Simulation summary

Calculations on the (100) facet of ordered Mg₀.₅Zn₀.₅O (Pmma) (t_film = 6.4 Å) with hybrid DFT (HSE06) yield a conduction band minimum below the vacuum level of 2.22 eV. With DFT (r2SCAN), we obtain for the (010) surface of PtNiGe2 (P21/m) (5.4 Å film) a density of electronic states g(E) within roughly 0.2 eV on either side of the Fermi level of 0.522 states/eV per atom. With DFT-PBEsol, we obtain for a neutral C interstitial in Ti4ZnN2 (Cmcm) (42-atom cell) a density of electronic states g(E) within roughly 0.4 eV on either side of the Fermi level of 0.445 states/eV per atom. With hybrid DFT (HSE06), we obtain for the (100) facet of In₂CdGeAs₄ (I4̄2m) (t_film = 15.1 Å) a calculated E_gap of 0.00 eV. With hybrid DFT (HSE06), we obtain for an arsenic atom occupying a tellurium lattice site (As_Te) in ordered CdS₀.₆₂₅Se₀.₁₂₅Te₀.₂₅ (Pmm2) (1 in every 4 substituted) (remark: doubtful) a calculated widest DOS gap near the Fermi level EF of 0.494 eV, a net spin magnetization integrated over the cell of 1 μ_B and a maximum atom-resolved spin moment of 0.378 μ_B. Calculations on Zr₆SiGe₅ (C2) with mBEEF yield a density of electronic states g(E) within roughly 0.4 eV on either side of the Fermi level of 0.358 states/eV per atom. Calculations on a neutral carbon antisite on the silicon site (C_Si) (site 3 of 7) in Si₁₃C (Imm2) (28-atom host supercell, C-rich regime) with DFT (r2SCAN) yield a formation energy E_f of 2.23 eV. With PET-OMat-S (machine-learned potential), we obtain for Pd₅Te₂ (C2/m) a lowest Γ-point phonon frequency excluding acoustic modes (imaginary reported as negative) of -32.95 cm-1. Calculations on the (001) facet of Ti₅C₄O (Immm) (t_film = 22.8 Å) with SevenNet-l3i5 (machine-learned potential) yield a surface energy σ of 3.16 J m⁻². Calculations on BiPd₁₂Sc₂Sb (I4/mmm) with SOGGA yield an average volume per atom of 15.6 Å^3/atom. With DFT (LDA), we obtain for a neutral vacancy on the phosphorus sublattice (V_P) in ordered AlP₀.₅As₀.₅ (P4̄m2) (32-atom host supercell, chemical potentials taken from the elemental phases) (remark: doubtful: it includes the strain energy of another functional's geometry) a formation energy E_f of 4.39 eV. With hybrid DFT (HSE06), we obtain for the (100) surface of Ti4NiGe3 (I4/mcm) (9.7 Å film) (remark: doubtful: it includes the strain energy of another functional's geometry) a surface energy σ of 2.13 J m⁻². With mBEEF, we obtain for the (110) facet of Ta₂CN (Cmc2₁) (t_film = 12.4 Å) (remark: doubtful: it includes the strain energy of another functional's geometry) a surface energy σ of 2.64 J m⁻². Calculations on an yttrium atom occupying a lanthanum lattice site (Y_La) in AuLaS₂ (Pbcm) (1 in every 8 substituted) with GW (G₀W₀@PBE) yield a calculated widest DOS gap near the Fermi level EF of 1.951 eV and a calculated ε(lowest unoccupied) − ε(highest occupied) of 1.951 eV. With hybrid DFT (HSE06), we obtain for an oxygen atom occupying a nitrogen lattice site (O_N) in NiLaN (P4₂/mmc) (1 in every 8 substituted) a density of electronic states g(E) within roughly 0.4 eV on either side of the Fermi level of 0.186 states/eV per atom. Calculations on a neutral vacancy on the magnesium sublattice (V_Mg) (site 3 of 3) in ordered Mg₀.₃₇₅Cd₀.₆₂₅Te (Pm) (32-atom host supercell, chemical potentials taken from the elemental phases) with DFT (LDA) (remark: doubtful: it includes the strain energy of another functional's geometry) yield a formation energy E_f of 4.10 eV. Calculations on the (110) surface of InGaAsSb (P2221) (4.3 Å film) with HSE12+SOC yield a calculated minimum direct band gap of 1.990 eV. Calculations on a cadmium atom occupying a bismuth lattice site (Cd_Bi) (site 1 of 2) in triclinic TaBiO₄ (1 in every 4 substituted) with mBJ yield a calculated widest DOS gap near the Fermi level EF of 3.084 eV and a calculated ε(lowest unoccupied) − ε(highest occupied) of 0.587 eV. Experimentally, undoped TaBiO4 (P-1) has a band gap of 3.06 eV (powder, UV-vis diffuse reflectance). With WC, we obtain for an iridium atom occupying a strontium lattice site (Ir_Sr) in Cu₂SrO₂ (I4₁/amd) (dopant: Ir, 25%) a net spin magnetization integrated over the cell of 2.993 μ_B and a maximum atom-resolved spin moment of 1.431 μ_B. Calculations on the (110) facet of cubic InP (F4̄3m) (t_film = 6.2 Å) with HSE12s yield a calculated E_gap of 1.21 eV. In experiments on bulk InP (zinc blende, F-43m), the band gap is 1.34 eV (300 K). Calculations on Co5Ga6 (Immm) with SOGGA yield a density of electronic states g(E) within roughly 0.4 eV on either side of the Fermi level of 0.544 states/eV per atom. Calculations on a rhenium atom occupying a molybdenum lattice site (Re_Mo) (site 6 of 7) in Mo₁₃Nb₃ (Amm2) (1 in every 26 substituted) with PET-OMat-S (machine-learned potential) yield a substitution energy of -0.09 eV. Calculations on the (001) facet of NbSr₂N₃ (C2/c) (t_film = 6.2 Å) with sX-LDA yield a VBM depth below vacuum of 4.39 eV. With r2SCAN+SOC, we obtain for the (110) facet of full-Heusler BiAuSr₂ (t_film = 11.1 Å) (remark: doubtful: it includes the strain energy of another functional's geometry) a surface energy σ of 0.53 J m⁻².